When trigonal CaInAs in P3m1, No. 156 is calculated with RPBE, the theoretical E_gap is 0.21 eV. We ran HSE06@PBE on tetragonal Ba2AlNbO6 in P4/mmm, No. 123 and found that its theoretical E_gap is 2.34 eV. When monoclinic AlB2N3 in C2/m, No. 12 (1.5 GPa) is calculated with r²SCAN+rVV10, the theoretical E_gap is 3.37 eV. When tetragonal CaPd2PAs in P4mm, No. 99 (with the lattice vectors of SrPd2PAs) is calculated with PBE, the theoretical E_gap is 0.00 eV. We ran LAK on YLuO3 in P3m1 (-1.5% biaxial strain in the (0001) plane) and found that its theoretical E_gap is 4.91 eV. We ran HSE06 on zircon-type GdVO4 (+2% (110) biaxial strain) and found that its theoretical E_gap is 4.23 eV. When hexagonal WO3 in P6/mmm (at 10 GPa) is calculated with PBE0@PBE, the theoretical E_gap is 2.90 eV. Experiment gives WO3 (hexagonal, P6/mmm) an optical gap of 3.17 eV (nanostructure, hydrothermal nanosheet film grown with 20% ethanol, UV-Vis Tauc plot). When monoclinic SiMo4Ge7 in Pm, No. 6 (+0.5% (001) biaxial strain) is calculated with rev-vdW-DF2, the theoretical E_gap is 0.00 eV. We ran HSE06@PBE on tetragonal PbZrO3 in I4/m, No. 87 and found that its theoretical E_gap is 3.52 eV. When orthorhombic In2AlAsSb2 in Imm2, No. 44 is calculated with PBEsol, the theoretical E_gap is 0.00 eV. We ran r2SCAN on monoclinic In6Se7 in P2_1/m, No. 11 (+1.6% (001) biaxial strain) and found that its theoretical E_gap is 0.29 eV. Measurements on unstrained In6Se7 (P21/m) find a band gap of 0.73 eV (300 K, microtransmittance). We ran HSE06 on rutile SnO2 in P42/mnm (at 4 GPa) and found that its theoretical E_gap is 2.93 eV. In experiments on SnO2 (tetragonal, P42/mnm) at ambient pressure, the band gap is 3.6 eV. We ran r2SCAN on cubic KSrNbTaO6 in F-43m, No. 216 (with the lattice vectors of KSrNbBiO6) and found that its theoretical E_gap is 0.00 eV. When tetragonal Ba2ZrTiO6 in P4/mmm, No. 123 (uniaxially strained by +2% along [110]) is calculated with PBE, the theoretical E_gap is 1.70 eV. As measured, unstrained Ba2ZrTiO6 (alloy, Pm-3m) has a band gap of 3.3 eV (diffuse reflectance). When SnSiGe2 in C2/m is calculated with vdW-DF-C09, the theoretical E_gap is 0.00 eV. We ran GW (G0W0@PBE) on CdTe and found that its theoretical E_gap is 1.46 eV. In experiments on it, the band gap is 1.56 eV (0 K). We ran PBE0 on ZrO2 in P42/nmc and found that its theoretical E_gap is 6.49 eV. In experiments on ZrO2 (P42/nmc), the band gap is 5.8 eV (tetragonal). We ran HSEsol on Sc2CS in P3m1 and found that its theoretical E_gap is 2.07 eV. When hexagonal La2PtCdGe2 in P-6m2, No. 187 is calculated with PBEsol, the theoretical E_gap is 0.00 eV. When monoclinic SnSSe in Cc, No. 9 is calculated with PBEsol, the theoretical E_gap is 1.28 eV. As measured, SnSSe (alloy, P-3m1) has a band gap of 1.59 eV (nanostructure, diffuse reflectance). When chalcopyrite CuGaSe2 is calculated with HSE06, the theoretical E_gap is 1.31 eV. Experimentally, CuGaSe2 (I-42d) has a band gap of 1.72 eV (chalcopyrite). We ran PBE on monoclinic SnSi2O6 in C2, No. 5 (uniaxially strained by +1% along [100]) and found that its theoretical E_gap is 3.57 eV. When PbSi7C8 in P3m1 (at 10 GPa) is calculated with HSE06 (remark: doubtful: the step to a band edge, which was taken from another method's bands, may not hold here), the theoretical E_gap is 0.78 eV. When 2H-CuGaO2 in P6_3/mmc, No. 194 (-1.5% (0001) biaxial strain) is calculated with HSE06+D3(BJ), the theoretical E_gap is 2.30 eV. In experiments on unstrained CuGaO2 (delafossite), the optical gap is 3.6 eV (direct absorption edge). We ran LDA on beta-Si3N4 in P6_3/m, No. 176 (uniaxially strained by +1.6% along [0001]) and found that its theoretical E_gap is 3.64 eV. Measurements on unstrained Si3N4 (amorphous) find a band gap of 5.0 eV (stoichiometric). When monoclinic GeSi3O8 in C2, No. 5 (uniaxially strained by +2.4% along [010]) is calculated with PBEsol, the theoretical E_gap is 4.74 eV. When SrTiO3 in Amm2 (on the lattice of BaTiO3) is calculated with PBE, the theoretical E_gap is 2.36 eV. In the lab, unstrained SrTiO3 (perovskite, Pm-3m) shows a band gap of 3.25 eV (ellipsometry). When wurtzite MgO in P63mc (on the lattice of ZnO) is calculated with TPSS, the theoretical E_gap is 3.58 eV. Experimentally, unstrained MgO (rock-salt, Fm-3m) has a band gap of 7.8 eV (approximate). When tetragonal BaTiO3 in P4mm, No. 99 (-0.5% (001) biaxial strain) is calculated with LDA, the theoretical E_gap is 1.78 eV. In experiments on unstrained BaTiO3 (perovskite, P4mm), the band gap is 3.22 eV. When hexagonal K3P in P6_3/mmc, No. 194 (with the lattice vectors of K3As) is calculated with LDA, the theoretical E_gap is 0.00 eV. When orthorhombic Pt3Cu in Pmmm, No. 47 (10 GPa) is calculated with PBE, the theoretical E_gap is 0.00 eV. When NiCoSi4 in R-3m (at 1.5 GPa) is calculated with LDA, the theoretical E_gap is 0.00 eV.